Computed values

Crystal	Space group	Case	Method	Remark	Result	lab value
Ge5Si	No. 156	+2% biaxial strain in the (0001) plane	DFT-PBEsol	-	strain energy per atom 9.069 meV per atom; mean biaxial stress (tension positive) 3.082 GPa	-
ordered Cd0.5Hg0.5Te	No. 156	-	PET-OMAD-S (machine-learned potential)	without LO-TO splitting	highest Γ-point phonon frequency 143 1/cm	-
BaSrOSe	No. 123	-	DFT-PBE	doubtful	reciprocal of the direction-averaged inverse hole effective mass 0.989 m_0	-
Ga2AlN3	No. 146	+2.4% biaxial strain in the (0001) plane, other dimensions held	optB88-vdW	-	computed electronic band gap 2.08 eV	Ga2AlN3 (alloy, P63mc): band gap = 4.09 eV (film, photoluminescence peak)
Ga2AlAs3	P3m1	-	PBE+D3(BJ)	-	V/N 22.9 Å³ per atom	-
Ge	No. 206	at 4 GPa	DFT (LDA)	-	softest optical mode frequency at q = 0 (negative if unstable) 69.15 1/cm	-
YNbO4	No. 14	+1.2% uniaxial strain along [001]	revPBE	-	computed Eg^dir 2.068 eV	unstrained YNbO4 (monoclinic fergusonite, C2/c): band gap = 4.55 eV (powder, UV-vis diffuse reflectance)
AuCu9In2	No. 65	at 6 GPa	DFT-PBE	-	electronic DOS in a window of about ±0.4 eV centered on the Fermi energy 0.302 states/eV per atom	-